Simulation summary

| Formula | Symmetry | Case | measured | Method | Remark | Result |
|---|---|---|---|---|---|---|
| AlMoV6 | Pm-3, #200 | - | - | HSE06 | - | electronic density of states near the Fermi level (within about 0.4 eV) 0.701 states/eV per atom |
| Pb2BiLa3Sn2O12 | R3, #146 | - | - | WC | doubtful: it includes the strain energy of another functional's geometry | energy of mixing ΔE_mix (reference states: SnBi2PbO6 and SnLa2PbO6, both in space group R3) -3.444 meV per atom |
| BaSr2Ga2Si2 | - | (010) film, about 12 Å thick (on the ordered crystal's own axes), with Ca for the outermost Ba | - | PBEsol | - | work function Φ 3.41 eV |
| MoMg3N4 | C2/m, #12 | - | - | HSE06 | - | length of lattice vector a 9.154 Å; b-axis length 7.104 Å; c lattice constant 5.992 Å; density 3.834 g cm⁻³; avg. NN distance rNN 1.937 Å; angle β between the conventional lattice vectors a and c 90.70 degrees |
| Pd4Ti3 | R-3, #148 | neutral Ti antisite on the Pd site (14-fold site), simulation box of 28 atoms | - | r2SCAN | - | average outward displacement of the defect's nearest neighbors -0.011 Å; maximum change in position of a host atom 0.357 Å |
| GaZnIr2 | P4/mmm, #123 | (110) facet, t_film = 8.5 Å | - | HISS | - | calculated Eg 0.00 eV |
| In8P3As5 | R3m | neutral P vacancy (site 1 of 3), 48-atom cell | - | r²SCAN+D4 | doubtful | net magnetic moment of the simulation cell (spin only) 0.346 μB; highest spin moment of any atom 0.036 μB |
| TiHf2Se2Te4 | - | neutral Ti antisite on the Te site (next to 3 Hf) in a sheet, pure-element reservoirs, 27-atom supercell | - | PBEsol | - | defect formation enthalpy ΔHf 3.36 eV |
| InAu3Sb2 | I4/mmm, #139 | - | - | PET-OMAD-S (machine-learned potential) | - | volume per atom 22.5 Å3/atom |
| Ga2STe2 | Imm2, #44 | neutral S antisite on the Te site, simulation box of 35 atoms | - | r2SCAN | - | calculated largest energy gap near the Fermi level 1.881 eV; calculated energy gap between occupied and unoccupied states 1.881 eV |
| Ir3Fe | Pm-3m, #221 | - | - | WC | - | electronic density of states near the Fermi level (within about 0.4 eV) 1.269 states/eV per atom; spin polarization ratio near the Fermi energy 19.51 %; highest spin moment of any atom 2.584 μB |
| TaS2 (tantalum disulfide) | R-3m, #166 | substitutional Li on the Ta site, 1 in every 8 substituted | - | PET-OMAD-S (machine-learned potential) | doubtful: it includes the strain energy of another functional's geometry | substitutional energy 1.81 eV |
| ZnNa2PH | P2_1/m, #11 | (010) facet, t_film = 9.9 Å | - | PBEsol | - | E_vac − E_CBM 2.33 eV |
| Ga9Co2Sr | P6/mmm, #191 | substitutional Pd on the Co site, 1 in every 4 substituted | - | WC | - | electronic density of states near the Fermi level (within about 0.4 eV) 0.290 states/eV per atom |
| BiSc5Sb3Te | Cmcm, #63 | - | - | PBEsol | - | electronic density of states near the Fermi level (within about 0.4 eV) 0.318 states/eV per atom; energy of mixing ΔE_mix (reference states: Sc5Bi4Te and Sc5Sb4Te, both in space group I4/mmm) 1.434 meV per atom |
| TaScBa2O6 | P4/mmm, #123 | neutral interstitial O, simulation box of 40 atoms | - | r2SCAN | - | maximum change in position of a host atom 0.702 Å |
| BiGaPt2Hf2 | I-42d, #122 | (110) facet, t_film = 6.7 Å | - | r2SCAN | - | surface energy 1.72 J m-2 |
| Ti2CO | - | (110) film, about 8 Å thick, with Ni for the outermost Ti | - | rev-vdW-DF2 | - | electronic density of states near the Fermi level (within about 0.2 eV) 0.579 states/eV per atom |
| ZnZr5 | P4/mmm, #123 | substitutional In on the Zn site, doped with 25% indium | - | LDA | - | electronic density of states near the Fermi level (within about 0.4 eV) 1.081 states/eV per atom |
| IrCuO4 | I41md | - | - | MACE-MPA-0 (machine-learned potential) | - | formation energy -0.75 eV atom⁻¹ |
| Zn6Cu5Pd | C2/m, #12 | substitutional Li on the Zn site (next to 6 Cu, 2 Pd and 4 Zn), 1 in every 18 substituted | - | PBEsol | - | length of lattice vector a 3.790 Å; b-axis length 11.41 Å; c lattice constant 6.963 Å; ⟨dNN⟩ (dopant site, 12-fold coordination) 2.619 Å; atomic volume change ΔΩ/Ω0 -0.298 % |
| cadmium germanium phosphide chalcopyrite | - | substitutional Fe on the Ge site, 1 in every 8 substituted | - | PBEsol | - | substitutional energy 0.84 eV |
| Cd4Zn2S3Te3 | Cm | - | - | HSE06 | - | volume per atom 28.0 Å3/atom |
| ZrHfCN | P3m1, #156 | (11-20) facet, t_film = 4.8 Å | - | PBEsol | - | surface energy 3.12 J m-2 |
| La3P2S | P-3m1 | - | - | TM | - | electronic density of states near the Fermi level (within about 0.2 eV) 0.304 states/eV per atom |
| AuAgF6 | P312 | O substituting for F, 1 in 18 | - | PBEsol | - | calculated energy gap between occupied and unoccupied states 0.122 eV |
| Tl2O6BrCl | R3m | - | - | rVV10 | doubtful: it includes the strain energy of another functional's geometry | energy of mixing ΔE_mix (reference states: TlO3Cl and TlO3Br, both in space group R3m) 5.250 meV per atom |
| In2ZnLa3 | P-3m1, #164 | (10-10) facet, t_film = 9.4 Å | - | r2SCAN | - | calculated Eg 0.00 eV |
| Pd6Sb2P | P-62m | (10-10) surface, 12.0 Å film | - | r²SCAN+SOC | - | work function Φ 4.65 eV |
| Cu6Au5Ni | Cmmm, #65 | (010) facet, t_film = 17.5 Å | - | HSE06 | - | calculated Eg 0.00 eV |
| mcbirneyite (copper(II) orthovanadate) | - | - | volume 11.98 Å³/atom (diffraction) | PBEsol | doubtful | volume per atom 11.7 Å3/atom |
| Fe2Nb2O7 | C2/m | (010) surface, 12.1 Å film | - | HSEsol | - | highest spin moment of any atom 3.608 μB |